First-principles data

B2 TiRu in Pm-3m, -0.75% uniaxial strain along [111] by LDA → V/N 13.8 Å^3/atom [expt.: unstrained TiRu (Pm-3m): volume = 14.47 Å³/atom (diffraction)]
Ag8 Cu1 in P3̄m1 by SevenNet-l3i5 (machine-learned potential) → V/N 17.4 Å^3/atom
CsCl-type burnt lime by AFQMC → V/N 12.3 Å^3/atom [expt.: CaO (Fm-3m): volume = 13.97 Å³/atom (293 K, diffraction)]
Al3 B1 Sb7 Sc3 in R3m by PBEsol → V/N 29.7 Å^3/atom
S3 Sn1 Sr2 in C2/c by SevenNet-l3i5 (machine-learned potential) → V/N 27.3 Å^3/atom
Ga2 In4 S1 Se5 in P3m1, under 6 GPa pressure by PET-OMat-S+D3(BJ) (machine-learned potential) → V/N 23.7 Å^3/atom
Ba1 Ni1 P4 Pd1 in I4̄m2 by SevenNet-l3i5 (machine-learned potential) → V/N 18.8 Å^3/atom
Ta2GaCl6 in C2/m by r²SCAN+rVV10 → V/N 23.1 Å^3/atom